NH4Sn(HPO4)F (Pnma): calculated and measured properties

Volume: calculated: r2SCAN+rVV10 9.97 Å³/atom | lab: 10.47 Å³/atom (diffraction)